DFT results

## C2K2Pt (P-3m1, #164), (11-20) biaxial strain, ε_∥ = +4.5%, ε_⊥ = 0
PET-OMat-S (machine-learned potential) results
lowest ω_opt(Γ) (< 0 if imaginary): 41.06 cm^-1

## γ-trisilicon tetranitride (Fd-3m, #227)
HSE03 results
theoretical bandgap energy: 4.49 eV
expt.: band gap 4.85 eV (powder, soft X-ray emission and absorption)

## hafnium germanate (HfGeO4) (Pmn21, #31)
PBE results
ρ_calc: 7.772 g/cm³
mean NN distance: 1.960 Å
lattice constant a: 3.099 Å
length of lattice vector b: 9.345 Å
length of lattice vector c: 4.650 Å
mean Hf-site bond distance (CN = 6): 2.075 Å

## tetragonal hafnium(IV) oxide
HSE06 results
theoretical E_g (direct): 6.445 eV
expt.: HfO2 (monoclinic, P21/c): smallest direct gap 5.61 eV (powder, 300 K, diffuse reflectance)

## Au2CuMn3Sn2 (Amm2, #38), +1% axial strain in the [100] direction
vdW-DF-C09 results
N(E) within ~0.2 eV of E_F: 0.714 states/eV per atom
near-E_F spin polarization: -26.35 %
maximum spin magnetic moment on a single atom: 3.186 μB
energy difference ΔE with respect to the unstrained lattice: 0.896 meV/atom
axial stress under uniaxial loading (tensile positive): 1.102 GPa

## Co2GaNNi (P4/mmm, #123)
PBE results
net magnetization: 0.29 μB/atom

## Pb4C3Ge (P3m1)
rVV10 results
N(E) within ~0.2 eV of E_F: 0.326 states/eV per atom

## MnCo2O4 (I41/amd)
LDA results
maximum spin magnetic moment on a single atom: 3.300 μB

## HfZrSn2O8 (P-4m2)
GW (G0W0 from PBEsol) results
theoretical bandgap energy: 4.93 eV

## tetragonal anhydrous beryllium sulfate
mBJ results
theoretical E_g (direct): 10.22 eV

## As2CaPd2 (I4/mmm, #139), (001)-plane biaxial strain: -4.5%
LDA results
remark: doubtful
energy difference ΔE with respect to the unstrained lattice: 28.37 meV/atom

## TiFeO3 (R3c), +1% biaxial strain in the (0001) plane
PBEsol results
maximum spin magnetic moment on a single atom: 3.393 μB
expt.: unstrained TiFeO3 (R-3): ordered moment 4 μB (for Fe, approximate, neutron diffraction)